DFT results

We ran HSE06 hybrid DFT on CuFeBr2I2 [P1] (+1% biaxial strain in the (001) plane) and found that its magnetic moment per atom is 0.0 μB per atom.

When tetradymite-type Bi2Se2Te (+3.6% [0001] uniaxial strain) is calculated with HSE06+D3, the calculated band gap is 1.5 eV. Measurements on unstrained Bi2Se2Te (alloy, R-3m) find a band gap of 0.25 eV (ARPES at 10-80 K).

When orthorhombic Ti3Se [Cmcm] is calculated with HISS, the cell volume per atom is 16 A^3/atom.

When tetragonal PbSiGe6 [I-4] ((110) plane strained biaxially by -0.75%) is calculated with GFN1-xTB (tight binding), the N(E) within ~0.2 eV of EF is 0.041 states/eV per atom, the strain energy is 1.077 meV/atom and the average of the two in-plane principal stresses (tension taken as positive) is -0.869 GPa.

We ran optB86b-vdW on tetragonal LuNiP2 [P4/nmm] and found that its calculated band gap is 0.0 eV.

We ran PET-OMat-S (machine-learned potential) on orthorhombic CaCo2O3 [Cmmm] and found that its θD from elastic constants is 385.9 K.

When monoclinic Ba3Zn2Sn4 [C2/m] is calculated with SevenNet-l3i5 (machine-learned potential), the cell volume per atom is 34 A^3/atom.

When monoclinic YSc2InN4 [Cm] is calculated with DD-r²SCANH, the calculated minimum direct band gap is 2.455 eV.